formula; space group; system; experimental value; theory; remark; result
lead zirconate titanate 50/50; P4mm, No. 99; under biaxial strain of -1.2% in the (100) plane; -; DFT (PBE); doubtful; me* 0.90 mₑ
CdHfSi2O7; C2, No. 5; under biaxial strain of -2.4% in the (100) plane; -; DFT (PBEsol); -; "hole eff. mass (directional harmonic avg.) 1.820 mₑ; average in-plane stress (σxx + σyy)/2 (tensile > 0) -5.073 GPa"
Ag2H6SeSO10; P1, No. 1; -; -; rev-vdW-DF2; -; me* 0.59 mₑ
TiNiSi2; P4/mmm; -; -; PET-OMat-S (machine-learned potential); -; "stiffness matrix element C44 60.49 GPa; ν (Hill average) 0.341"
Mg2SnTiO6; Pmm2; -; -; MACE-MPA-0 (machine-learned potential); -; lowest zone-center optical phonon frequency (negative if imaginary) -121.8 cm⁻¹
Sc3InAl2N6; Cm, No. 8; -; -; DFT-LDA; -; me* 0.47 mₑ
HfZrTi2Se8; Pmm2, No. 25; -; -; MACE-MPA-0+D3(BJ) (machine-learned potential); without LO-TO splitting; ω_max(Γ) 257 cm⁻¹
wurtzite zinc monosulfide; P63mc, No. 186; +2.4% [11-20] uniaxial strain; -; DFT (PBEsol); -; lowest zone-center optical phonon frequency (negative if imaginary) 67.57 cm⁻¹
Cu2InAlO4; P-3m1, No. 164; -; -; r2SCAN meta-GGA; -; me* 0.54 mₑ
TaNbCo4; P-6m2, No. 187; ferromagnetically ordered; -; DFT (PBEsol); doubtful; total magnetic moment per atom 0.11 μB/atom
Hf2TiSiO8; I-4m2; -; -; revPBE; doubtful: it includes the strain energy of another functional's geometry; ΔEf -3.03 eV atom⁻¹
hexavanadium tridecaoxide; C2/m, No. 12; under biaxial strain of -1.5% in the (001) plane; unstrained V6O13 (C2/m): volume 11.49 Å³/atom (diffraction); CHGNet 0.3.0 (machine-learned potential); -; atomic volume 11.9 Å³ per atom
LaAg; Pm-3m, No. 221; at the lattice parameters of LaHg; unstrained LaAg (Pm-3m): bulk modulus 48.9 GPa (270 K, from measured elastic constants); r2SCAN meta-GGA; -; bulk elastic modulus 41 GPa
HfZr3O8; P-4m2, No. 115; under biaxial strain of +1.6% in the (001) plane; -; DFT (PBE); -; "unit-cell edge length a 3.667 Å; unit cell dimension c 10.45 Å; calculated density 6.854 g cm⁻³; average distance from each atom to its closest neighbor 2.089 Å; shortest center-to-vertex distance in the Zr coordination polyhedron 2.089 Å; maximum first-shell bond length around zirconium 2.091 Å"
WTeSe; -; two-dimensional (2D) nanosheet; -; rev-vdW-DF2; without LO-TO splitting; ω_max(Γ) 276 cm⁻¹
lanthanum lutetium oxide; P21/m, No. 11; -; LaLuO3 (Pnma): optical gap 5.6 eV (at an unstated temperature, on a single crystal); DFT (PBEsol); -; calculated minimum direct energy gap 4.122 eV